Q: What does r²SCAN give for Cd2SSe [Cm] (Cm order with 44% unlike pairs)?
A: The lattice parameter along the a axis is 15.69 Å, the lattice constant b is 4.255 Å, the lattice parameter c is 10.12 Å, the volumetric mass density is 5.135 g/cc, the mean nearest-neighbour distance is 2.578 Å and the cell angle beta (conventional cell) is 105.3 deg.

Q: What does GGA-PBE give for CoCu$_{5}$Sn$_{2}$ [Pmm2, No. 25] (at a pressure of 5 GPa)?
A: The density of states at the Fermi level is 0.521 states/eV per atom.

Task: estimate the GGA-PBE result for PbSn [I$\bar{4}$m2, No. 119].
Answer: volume 30.6 Å^3/atom

Task: estimate the GGA-PBEsol result for Al$_{2}$Br$_{3}$Cl$_{3}$Cs$_{2}$ [Fmm2, No. 42].
Answer: effective mass of electrons 0.34 m₀

Q: What does GGA-PBEsol give for MnZn$_{3}$ [Pm$\bar{3}$m, No. 221] (remark: not the ground state)?
A: The volume is 13.0 Å^3/atom.
Measurements on MnZn3 (Pm-3m) find a volume of 14.38 Å³/atom (diffraction).

Q: What does PET-OMat-S (machine-learned potential) give for NTa$_{2}$ [P$\bar{3}$m1, No. 164]?
A: The lowest Γ-point phonon frequency excluding acoustic modes (imaginary reported as negative) is 60.67 cm^-1.

Task: estimate the GGA-PBE result for CoHf$_{2}$PtSi$_{4}$ [Pm, No. 6] (ε$_{biax}$ = +3% in the (001) plane).
Answer: density of states within about 0.2 eV of the Fermi energy 0.429 states/eV per atom

Q: What does GGA-PBEsol give for an ultrathin sheet of SbScSeTe$_{2}$ (remark: doubtful)?
A: The CBM depth below vacuum is 3.50 eV.